First-principles data

| Formula | Symmetry | System | Theory | Remark | top zone-centre optical mode [cm⁻¹] | experimental value |
|---|---|---|---|---|---|---|
| tetragonal AgCu$_{5}$ | P4/mmm, tetragonal | under 10 GPa pressure | EAM (force field) | without LO-TO splitting | 288 | - |
| rhombohedral Te$_{2}$P$_{2}$S | R$\bar{3}$m, rhombohedral | - | BEEF-vdW | without LO-TO splitting | 325 | - |
| Ag2HgGeS3Te | Cm | +3% biaxial strain in the (001) plane, other dimensions held | SevenNet-0 (machine-learned potential) | without LO-TO splitting | 298 | - |
| tetragonal LiBa$_{4}$CuC$_{2}$O$_{10}$ | I$\bar{4}$2m, tetragonal | [100] axis strained uniaxially by +0.75% | PET-OMAD-S+D3(BJ) (machine-learned potential) | without LO-TO splitting | 1431 | - |
| tetragonal Rb$_{2}$CdF$_{2}$I$_{2}$ | I4/mmm, tetragonal | (001)-plane biaxial strain: -1.5%, cell clamped out of plane | SOGGA | without LO-TO splitting | 250 | - |
| Hf2Mn3Fe | R-3m | +2% uniaxial strain along [0001] | DFT (PBEsol) | without LO-TO splitting | 332 | - |
| LiNbO3-type MgSiO$_{3}$ | - | - | DFT (PBEsol) | without LO-TO splitting | 832 | MgSiO3 (R-3): highest zone-centre phonon 802 cm⁻¹ (powder, 293 K, Raman spectroscopy) |
| monoclinic C$_{4}$O$_{6}$ | P2$_{1}$/c, monoclinic | - | SevenNet-0+D3(BJ) (machine-learned potential) | doubtful: it relaxed to a cell whose proportions differ from the given one's by over 8%; without LO-TO splitting | 1992 | - |
| trigonal HgCd$_{2}$SSe$_{2}$ | P3m1, trigonal | constrained to the HgZn$_{2}$SSe$_{2}$ lattice | PET-MAD-S 1.6 (machine-learned potential) | without LO-TO splitting | 328 | - |
| tetragonal Sr$_{4}$SbTe$_{2}$Cl | I4/mmm, tetragonal | biaxially strained by -2.4% in the (100) plane | DFT (PBEsol) | without LO-TO splitting | 162 | - |
| cubic Ta$_{2}$CrFe | Fm$\bar{3}$m, cubic | - | PET-OMat-S (machine-learned potential) | without LO-TO splitting | 274 | - |
| hexagonal TiPtSi | P6$_{3}$mc, hexagonal | - | hybrid DFT (HSE06) | without LO-TO splitting | 347 | - |
| monoclinic Sr$_{5}$MgS$_{6}$ | C2/m, monoclinic | [010] axis strained uniaxially by -2.4% | PET-OMat-S (machine-learned potential) | without LO-TO splitting | 261 | - |
| cubic K$_{2}$SiH$_{6}$ | Fm$\bar{3}$m, cubic | - | MACE-MPA-0 (machine-learned potential) | without LO-TO splitting | 1723 | highest zone-centre phonon 1739 cm⁻¹ (powder, Raman) |
| orthorhombic GeH$_{3}$Cl | Cmc2$_{1}$, orthorhombic | - | r2SCAN+D3(BJ) | without LO-TO splitting | 2228 | - |
| monoclinic MgB$_{2}$SeS$_{3}$ | Cm, monoclinic | biaxially strained by +2.25% in the (100) plane | hybrid DFT (HSE06) | without LO-TO splitting | 783 | - |
| In6WO12 | R-3 | +1.5% biaxial strain in the (0001) plane | DFT (PBEsol) | without LO-TO splitting | 797 | - |
| tetragonal Hf$_{4}$PtPd | P4/mmm, tetragonal | - | DFT (PBEsol) | without LO-TO splitting | 175 | - |
| tetragonal Nb$_{4}$Ir$_{4}$Ga$_{2}$BiSb | I$\bar{4}$, tetragonal | - | DFT (PBEsol) | without LO-TO splitting | 254 | - |
| rhombohedral Cu$_{3}$VSe$_{3}$Te | R3m, rhombohedral | - | DFT (r2SCAN) | without LO-TO splitting | 346 | - |
| rhombohedral PbZnS$_{2}$ | R$\bar{3}$m, rhombohedral | - | PET-OMat-S (machine-learned potential) | without LO-TO splitting | 254 | - |
| PSF3 | Pmn21 | - | r2SCAN+D4 | without LO-TO splitting | 952 | - |
| monoclinic Lu$_{2}$ScZrP$_{4}$ | P2/m, monoclinic | - | PET-OMAD-S (machine-learned potential) | without LO-TO splitting | 335 | - |
| orthorhombic TaNb$_{2}$Cr$_{2}$Mo | Cmmm, orthorhombic | - | DFT (r2SCAN) | without LO-TO splitting | 261 | - |